Compound	Symmetry	Case	Theory	Result	experiment
Ta2NbSe2Te4	Cm	+1.5% uniaxial strain along [001]	optB88-vdW	N(E) within ~0.2 eV of E_F 0.427 states/eV per atom; E(ε) − E(0) 0.524 meV per atom; uniaxial tensile stress (negative in compression) 0.401 GPa	-
In2AlAs3	Pm	uniaxial [100] strain of +1.2%	HSE06@PBE	calculated electronic band gap 0.90 eV	-
Au2BrF	I41md	-	PBE+D3(BJ)	enthalpy of formation -0.33 eV per atom	-
InAs	Fm-3m	in the InSb lattice	PBEsol	calculated electronic band gap 0.00 eV	unstrained InAs (F-43m): band gap 0.41 eV (12 K, photoluminescence)